Computed values

Formula  Space group  System  Theory  Mean atomic volume [Å³ per atom]  measured
triclinic Li3KGeO4  P-1, triclinic  under biaxial strain of -0.5% in the (001) plane  GGA-PBEsol  11.1  -
monoclinic ordered Ge0.5Si0.5O2  P21/c, monoclinic  -  rigid-ion Morse (force field)  8.9  -
paraelectric lithium metaniobate  -  -  DFT-LDA  10.3  volume = 10.29 Å³/atom (diffraction)
4H-SiC  P63mc  -  PBE+D4  10.3  SiC (24-layer polytype, R3m): volume = 10.37 Å³/atom (diffraction)